PET-OMAD-S+D3(BJ) (machine-learned potential) run on CClN in Pmmn finished: volume = 19.1 Å³ per atom [experiment: volume 21.63 Å³/atom (diffraction)]
HSE06 hybrid DFT run on Y2In2AlN5 in R-3m finished: volume = 12.4 Å³ per atom
vdW-DF2 run on WMo₄ in C2/m, monoclinic finished: volume = 16.9 Å³ per atom
DFT (PBEsol) run on Ag₂SiS₃ in Cc, monoclinic, -2% strain applied along the [010] axis finished: volume = 20.4 Å³ per atom
r2SCAN meta-GGA run on SrAgO2 in C2/m finished: volume = 15.4 Å³ per atom
PET-OMat-S (machine-learned potential) run on Ca₄N₂Se in Cmcm, orthorhombic finished: volume = 20.1 Å³ per atom
vdW-DF3-opt2 run on Rb2CdF2Cl2 in I4/mmm, at 4.5 GPa finished: volume = 21.1 Å³ per atom
vdW-DF run on Cs₃KAu₂P₂ in Pm, monoclinic finished: volume = 35.7 Å³ per atom